compound & symmetry & method & volume [Å3/atom] & expt. \\
\hline
K$_2$CoAs$_2$ & Cmcm & r2SCAN+rVV10 & 25 & - \\
rock salt indium(III) arsenide & Fm$\bar{3}$m & DFT-PBE & 24 & InAs (F-43m): volume 27.79 Å³/atom (diffraction) \\
zinc indium telluride & I$\bar{4}$ & DFT-r2SCAN & 34 & - \\
CsFeSiO4 & Pna21 & r2SCAN+U & 17 & - \\
strontium nitride iodide & R$\bar{3}$m & DFT-r2SCAN & 27 & volume 26.83 Å³/atom (diffraction) \\
Ca$_2$Mn$_5$Ge$_3$ & I4/mmm & DFT-r2SCAN & 18 & - \\
PuS & R-3m & DFT-r2SCAN & 22 & PuS (Fm-3m): volume 21.21 Å³/atom (diffraction) \\
Pt$_3$Si & Pm$\bar{3}$m & DFT-r2SCAN & 15 & - \\